Computed values

K3W2Cl9 in R3, #146 was studied in r2SCAN+U, where its calculated density equals 3.45 g/cm^3.
CuP2 in P21/c, #14 was studied in DD-r2SCANH with spin-orbit coupling, where its calculated electronic band gap equals 1.35 eV. In the lab, it shows a band gap of 1.51 eV (optical absorption edge at room temperature).
Within r2SCAN+U, NiTcF6 in Pn-3 is found to have a formation energy per atom of -2.41 eV atom⁻¹.
NaMnF5 in Immm, #71 was studied in r2SCAN+U, where its formation energy per atom equals -2.69 eV atom⁻¹.
Na4Fe5O10 in P-1 was studied in r2SCAN+U, where its calculated density equals 4.19 g/cm^3.
Within PBE, ordered RbK0.5Na0.5O in Ibam, #72 is found to have a volume of 21.6 Å³ per atom.
CoMn2O4 in Cm, #8 was studied in r2SCAN+rVV10, where its volume equals 10.4 Å³ per atom.
Within r2SCAN, LuPdGe2 in Immm, #71 is found to have a calculated density of 9.45 g/cm^3, a decomposition energy (negative if stable) of 57 meV per atom, a cohesive energy of 4.74 eV atom⁻¹ and a N(E_F) of 0.33 per eV per atom.